compound  space group  system  measured  functional  remark  result
β-gallium sesquiselenide  -  -2% [001] uniaxial strain  unstrained Ga2Se3 (β, Cc): band gap 1.98 eV (300 K, electrical)  HSEsol  -  calculated direct gap E_g,dir 2.000 eV
MnScCl5  C2/c, No. 15  90° spin spiral  -  DFT-PBEsol  -  maximum atom-resolved spin moment 4.080 Bohr magnetons; relative total energy (ferromagnetic start = 0) -2.325 meV per Mn atom
CdCaBaP2  Cmc21, No. 36  -  -  B1WC  -  calculated direct gap E_g,dir 1.792 eV
IrO2  Pa-3  at 20 GPa  IrO2 (P42/mnm) at ambient pressure: volume 10.68 Å³/atom (diffraction)  DFT-r2SCAN  -  atomic volume 9 Å^3/atom
K2HfCu2S4  C2/m  -  -  DFT-PBEsol  -  atomic volume 20 Å^3/atom
Sn2Si4C3Ge3  Pmm2, No. 25  under biaxial strain of +1% in the (010) plane  -  DFT-PBEsol  -  atomic volume 17 Å^3/atom
HfIn2Cl6  P-3m1, No. 164  -  -  SCAN+rVV10  -  hole effective mass (harmonic mean over directions) 0.896 mₑ
CdSc2S4  Fd-3m, No. 227  -  -  revTPSS  -  atomic volume 22 Å^3/atom
C10H16N4O4  P21/c, No. 14  pressure: 2 GPa  -  rev-vdW-DF2  -  calculated VBM–CBM gap 3.1 eV
CsTaF6  R-3m  -  -  r2SCAN+rVV10  -  calculated VBM–CBM gap 7.1 eV
K2GeBr6  I4/m  -  -  DFT-PBEsol  -  single-crystal elastic constant C33 21.78 GPa; single-crystal elastic constant C44 4.77 GPa; Hill-averaged Poisson ratio 0.337; polycrystalline longitudinal sound velocity 2.305 km s⁻¹; aggregate shear-wave velocity V_S 1.142 km s⁻¹; Debye characteristic temperature from elastic data 122.7 K
Ta5Zr3N8  Amm2, No. 38  -  -  DFT-HSE06  -  atomic volume 11 Å^3/atom
Ba3As2S8  P-3m1, No. 164  -  -  mBJ  -  strong-absorption onset (α = 10 μm⁻¹) 3.706 eV; reflectivity R(λ = 589 nm) 16.08 %; index of refraction n for 589 nm light 2.339; k at 589 nm 0.000; index of refraction n for 193 nm light 2.647; k at 193 nm 1.696
PbPr2Sc2O7  I4/mmm  -  -  BEEF-vdW  doubtful: it includes the strain energy of another functional's geometry  formation energy -3.1 eV per atom
Ag3Zr  Pm-3m, No. 221  using the VAg3 cell parameters  -  DFT-r2SCAN  -  average nearest-neighbour interatomic distance 2.904 Å; average nearest-neighbor distance at the 12-coordinate Zr site 2.904 Å
In2B3N5  I-4m2, No. 119  -  -  DFT-r2SCAN  -  density ρ 6.064 g cm⁻³; average nearest-neighbour interatomic distance 1.776 Å; unit-cell parameter a 2.853 Å; c-axis length 22.34 Å; average nearest-neighbor distance at the 4-coordinate In site 2.090 Å